gamma-TeO2 [P212121] by DFT (r2SCAN) (remark: doubtful: two programs disagree under PBEsol) → lattice constant a 4.433 Å [expt.: a = 4.343 Å (single crystal, 296 K, single-crystal X-ray diffraction, on the paper's own axes)]
lithium boron nitride [P4<sub>2</sub>/mnm] by DFT (PBEsol) → lattice constant a 4.634 Å, lattice constant c 5.142 Å, density 1.794 g/cm³, mean distance to the nearest neighbour 1.696 Å, shortest distance from B to its first shell of neighbours 1.346 Å, longest distance from B to its first shell of neighbours 1.346 Å [expt.: a = 4.644, c = 5.259 Å (diffraction); Li3BN2 (α, tetragonal, P42212): density 1.75 g/cm³ (experimental density)]
Cs6AgAuO2 [P-6m2] by hybrid DFT (HSE06) → lattice constant a 8.211 Å, lattice constant c 7.218 Å, density 4.470 g/cm³, mean distance to the nearest neighbour 3.076 Å
zircon-type ScVO4 [I41/amd] by hybrid DFT (HSE06) → lattice constant a 6.788 Å, lattice constant c 6.110 Å, density 3.772 g/cm³, mean distance to the nearest neighbour 1.768 Å [expt.: a = 6.779, c = 6.132 Å (powder X-ray diffraction), density 3600 kg/m³, or 3.6 g/cm³]